Calculated properties

Crystal & Symmetry & Case & Theory & Result & experimental value \\
\hline
Ti3Mn2Fe & P4/mmm & -1.5% biaxial strain in the (001) plane & GGA-PBEsol & mean density of states in a window of roughly ±0.2 eV centred on E$_{F}$ 0.871 states/eV per atom; maximum site-projected spin moment 0.000 Bohr magnetons; E$_{strain}$ 7.002 meV/atom; mean biaxial stress (tension positive) -5.690 GPa & - \\
As1 B4 N2 P1 & P3m1 & sheared by +0.75% between the [11$\bar{2}$0] and [0001] axes & DFT-LDA & mean density of states in a window of roughly ±0.2 eV centred on E$_{F}$ 0.063 states/eV per atom & - \\
infinite-layer SrCuO2 & P4/mmm & +1.2% uniaxial strain along [110] & r²SCAN & mean density of states in a window of roughly ±0.2 eV centred on E$_{F}$ 0.176 states/eV per atom; mean Fermi speed 6.845 10⁵ m/s; intraband plasma frequency ω$_{p}$ (isotropic average) 4.106 eV; ⟨ρλ⟩ (orientational average) 20.54 10⁻¹⁶ Ω m²; E$_{strain}$ 1.559 meV/atom; longitudinal stress in uniaxial tension (+) or compression (−) 3.169 GPa & - \\
ScPdIn5 & P4/mmm & - & BEEF-vdW & mean density of states in a window of roughly ±0.2 eV centred on E$_{F}$ 0.421 states/eV per atom & - \\
Ag2 Al3 & I4/mmm & - & r2SCAN+SOC & mean density of states in a window of roughly ±0.2 eV centred on E$_{F}$ 0.227 states/eV per atom & - \\
Au1 Pd1 Zn1 & I4mm & +1.5% (001) biaxial strain & HSE & mean density of states in a window of roughly ±0.2 eV centred on E$_{F}$ 0.286 states/eV per atom; mean Fermi speed 9.972 10⁵ m/s; E$_{strain}$ 2.145 meV/atom; mean biaxial stress (tension positive) 1.436 GPa & - \\
Y2Co2Cu & Immm & - & HSEsol & mean density of states in a window of roughly ±0.2 eV centred on E$_{F}$ 0.484 states/eV per atom; spin polarization near the Fermi level -20.52 %; maximum site-projected spin moment 1.702 Bohr magnetons & - \\
Pt5 W1 & P$\bar{6}$2m & - & r2SCAN+SOC & mean density of states in a window of roughly ±0.2 eV centred on E$_{F}$ 0.997 states/eV per atom & - \\
In1 V2 & I4/mmm & - & HSE & mean density of states in a window of roughly ±0.2 eV centred on E$_{F}$ 0.445 states/eV per atom; mean Fermi speed 5.468 10⁵ m/s; VRH shear modulus G 96.15 GPa; modulus of elasticity (Hill average) 237.4 GPa; c$_{11}$ 265.6 GPa; c$_{12}$ 121.2 GPa & - \\
C1 La1 Mo2 Si2 & P4/mmm & +2.4% strain along [110], no Poisson relaxation & GGA-PBEsol & mean density of states in a window of roughly ±0.2 eV centred on E$_{F}$ 0.472 states/eV per atom; E$_{strain}$ 9.230 meV/atom; longitudinal stress in uniaxial tension (+) or compression (−) 7.427 GPa & - \\
As3 Ga4 N1 & Amm2 & in the unit cell of Al$_{4}$NAs$_{3}$ & r2SCAN+D3(BJ) & mean density of states in a window of roughly ±0.2 eV centred on E$_{F}$ 0.095 states/eV per atom & - \\
AlB2-type CrB$_{2}$ & P6/mmm & +2.25% (11$\bar{2}$0) biaxial strain & vdW-DF2 & mean density of states in a window of roughly ±0.2 eV centred on E$_{F}$ 0.613 states/eV per atom; mean Fermi speed 2.972 10⁵ m/s; spin polarization near the Fermi level 53.89 %; maximum site-projected spin moment 1.828 Bohr magnetons & unstrained CrB2 (hexagonal C32 (AlB2-type), P6/mmm): ordered moment 0.5 μB (single crystal, for Cr, neutron scattering) \\
Al3 Cu1 & P2$_{1}$/m & - & r2SCAN+SOC & mean density of states in a window of roughly ±0.2 eV centred on E$_{F}$ 0.315 states/eV per atom & - \\
Pb1 Pt4 & I4/m & - & HSE12s & mean density of states in a window of roughly ±0.2 eV centred on E$_{F}$ 0.486 states/eV per atom; c$_{11}$ 237.4 GPa; c$_{12}$ 207.6 GPa; c$_{13}$ 193.2 GPa; c$_{33}$ 220.7 GPa; c$_{44}$ 7.50 GPa & - \\
Ca4 Ge1 P1 & P4/mmm & - & HSE & mean density of states in a window of roughly ±0.2 eV centred on E$_{F}$ 0.354 states/eV per atom & - \\
SrYPb4 & I-4m2 & - & GGA-PBEsol & mean density of states in a window of roughly ±0.2 eV centred on E$_{F}$ 0.621 states/eV per atom & - \\